Compound  Space group  System  experiment  Theory  Remark  Result
HfS3  P21/m  +1% uniaxial strain along [010]  -  r²SCAN+D3(BJ)  -  energy relative to the unstrained structure 0.954 meV/atom; stress along the uniaxial loading direction (positive for tension) 1.579 GPa
Ti3Mn5Co3Zn  P3m1  -  -  DFT (PBEsol)  -  net magnetization 0.19 μ_B/atom
Sn₆S₂SeTe₃  Pmmm, #47  -  -  r2SCAN meta-GGA  -  computed band gap E_g 0.00 eV
SnGe₄SiN₈  Pm, #6  -  -  HSE06@PBE  -  computed band gap E_g 3.35 eV
TiTa₃C₂Si₂  P3m1, #156  -  -  DFT (PBEsol)  -  density of electronic states g(E) within roughly 0.2 eV on either side of the Fermi level 0.411 states/eV per atom; G_H 99.99 GPa; E_VRH 260.2 GPa; stiffness matrix element C11 288.5 GPa; stiffness matrix element C12 161.4 GPa; stiffness matrix element C13 184.5 GPa
intermetallic CdHf₂Mo  P4/mmm, #123  -  -  MS-B86bl  -  density of electronic states g(E) within roughly 0.2 eV on either side of the Fermi level 0.727 states/eV per atom; average band velocity magnitude at E_F 3.820 10⁵ m/s
Li₂UO₄ (lithium monouranate)  I4/mmm, #139  -  -  revTPSS  -  computed E_g^dir 2.250 eV
GeC (germanium carbide)  P3m1, #156  at 10 GPa  -  r2SCAN meta-GGA  -  minimum optical phonon frequency ω_min at the Γ point (imaginary modes negative) 105.3 cm^-1
ScGeBiTe4  -  sheet, +0.75% biaxial strain in its plane  -  r2SCAN meta-GGA  -  computed band gap E_g 1.01 eV
intermetallic Ta₂RuPt  Cmmm, #65  +0.8% uniaxial strain along [001]  -  r²SCAN-L  -  density of electronic states g(E) within roughly 0.2 eV on either side of the Fermi level 0.539 states/eV per atom
Ta2Si2CGe3  Cmm2  -  -  PET-MAD-S 1.6 (machine-learned potential)  -  volume per atom 17.4 Å³/atom
intermetallic CaTaNbIr₃  I4/mmm, #139  -  -  r2SCAN meta-GGA  -  density of electronic states g(E) within roughly 0.4 eV on either side of the Fermi level 0.733 states/eV per atom
AsSeBr  P6₃mc, #186  -  -  HSE06+D3  -  volume per atom 25.9 Å³/atom
WSe₂ (tungsten(IV) selenide)  P6̄m2, #187  +3% biaxial strain in the (0001) plane  WSe2 (1H monolayer, P63/mmc): hole mass 0.4 m_e (monolayer, doped, scanning SET compressibility)  r²SCAN+rVV10  -  harmonic mean of the directional hole effective masses 0.776 m₀; energy relative to the unstrained structure 26.29 meV/atom; mean in-plane stress σ_∥ (positive = tensile) 6.337 GPa
YCl₃ (yttrium(III) chloride)  Pmmn, #59  -  YCl3 (C2/m): volume 31.05 Å³/atom (diffraction)  MACE-MPA-0+D3(BJ) (machine-learned potential)  -  volume per atom 27.1 Å³/atom
intermetallic Pd₆In  R3̄, #148  -  -  HSE06 hybrid DFT  -  volume per atom 15.7 Å³/atom
intermetallic MnFe₁₅  Pm3̄m, #221  -  -  LAK  doubtful: it includes the strain energy of another functional's geometry  ΔE_f 0.05 eV atom⁻¹
C₁₀H₆S₂  P1̄, #2  at 1 GPa  -  rVV10  -  minimum optical phonon frequency ω_min at the Γ point (imaginary modes negative) 41.52 cm^-1
intermetallic FePt₃  I4/mmm, #139  +1.5% biaxial strain in the (001) plane  -  PBEsol+DMFT  -  max. long-lived d moment (PM state) 2.770 μB; largest instantaneous d-shell moment m_inst 2.943 μB
intermetallic RuCu₅Al  R3m, #160  -  -  DFT (PBEsol)  -  volume per atom 12.2 Å³/atom
cobalt rhodium sulfide CoRh₂S₄  Fd3̄m, #227  -  -  DFT-LDA  -  density of electronic states g(E) within roughly 0.4 eV on either side of the Fermi level 0.564 states/eV per atom
C11b AlCr₂  I4/mmm, #139  at 6 GPa  -  optB88-vdW  -  volume per atom 12.1 Å³/atom
Cu2STe  I-42d  -  -  r²SCAN+rVV10  -  density of electronic states g(E) within roughly 0.2 eV on either side of the Fermi level 0.662 states/eV per atom
calcium bismuth oxide CaBi₂O₆  P3̄1m, #162  -0.5% biaxial strain in the (10-10) plane  -  HSE06 hybrid DFT  -  computed band gap E_g 2.77 eV
niobium palladium oxide Nb₃PdO₈  Cm, #8  -  -  SevenNet-0 (machine-learned potential)  doubtful: the cell is unstable against strain in DFT  G_H 19.40 GPa; E_VRH 51.52 GPa; polycrystalline Poisson's ratio ν (Hill average) 0.328; v_L (polycrystal) 4.174 km/s; S-wave velocity of the polycrystalline material 2.112 km/s; θ_D^el 277.9 K
RbSbF₄  C2, #5  -  -  HSE06 hybrid DFT  doubtful  harmonic mean of the directional hole effective masses 3.690 m₀
magnesium cobalt iron boride MgCoFe₂B  P4/mmm, #123  -  -  PET-OMat-S (machine-learned potential)  -  minimum optical phonon frequency ω_min at the Γ point (imaginary modes negative) 64.56 cm^-1
KB₂AsO₆  R3̄, #148  -  -  SevenNet-0 (machine-learned potential)  -  minimum optical phonon frequency ω_min at the Γ point (imaginary modes negative) 105.7 cm^-1
V3Pd2Pt  P4/mmm  +2.4% uniaxial strain along [110]  -  PET-OMat-S (machine-learned potential)  -  volume per atom 14.3 Å³/atom
intermetallic V₃IrRh  Cmcm, #63  -  -  PET-OMat-S (machine-learned potential)  -  G_H 69.95 GPa; E_VRH 188.2 GPa; maximum zone-centre vibrational frequency of the computational cell 311.7 cm^-1; relative energy vs. Cmmm ordering 0.048 meV/atom; polycrystalline Poisson's ratio ν (Hill average) 0.345; v_L (polycrystal) 5.244 km/s
zirconium ruthenium carbide Zr₆RuC  P1̄, #2  -  -  DFT (PBEsol)  -  minimum optical phonon frequency ω_min at the Γ point (imaginary modes negative) 76.18 cm^-1
vanadium nickel ruthenium silicide V₂NiRu₇Si₆  Fmm2, #42  -  -  OFR2  -  density of electronic states g(E) within roughly 0.4 eV on either side of the Fermi level 0.550 states/eV per atom